* K8Li8Pb7VF48 (space group P312): PBE0 calculated energy gap 4.20 eV
* Ba₇Bi₄O (space group C2/m): HSE06 hybrid DFT calculated energy gap 1.33 eV
* sodium indate (space group R3̄m): HSE06+D3 calculated energy gap 3.80 eV; vs observed: optical gap 3.85 eV (from a Tauc plot, at an unstated temperature, by diffuse reflectance, on a powder)
* Ba₃SnO₅ (space group I4/mcm): HSE06 hybrid DFT calculated energy gap 2.97 eV
* CdZn₃Ge₄N₈ (space group P1): HSE06 hybrid DFT calculated energy gap 2.99 eV
* Ti₇VO₈(SO₄)₈ (space group P1): HSE06 hybrid DFT calculated energy gap 3.04 eV
* ZnCoFe₄O₈ (space group F4̄3m): r2SCAN meta-GGA calculated energy gap 0.35 eV; vs observed: ZnCoFe4O8 (alloy, Fd-3m): band gap 1.31 eV (diffuse reflectance)
* Zn16Ti7GeO32 (space group C2/m): r²SCANh calculated energy gap 2.90 eV
* ScAlF₆ (space group Fm3̄m): HSE06 hybrid DFT calculated energy gap 9.22 eV
* Ag₅Ga₂ (space group C2/c): r²SCAN+rVV10 calculated energy gap 0.00 eV
* Zn₇Mo₆O₂₄ (space group P1̄): r²SCANh calculated energy gap 1.37 eV
* α-quartz silica (space group P3₂21), spin polarization neglected: HSE06 hybrid DFT calculated energy gap 7.71 eV; vs observed: SiO2 (hexagonal, P3121): band gap 8.9 eV (direct)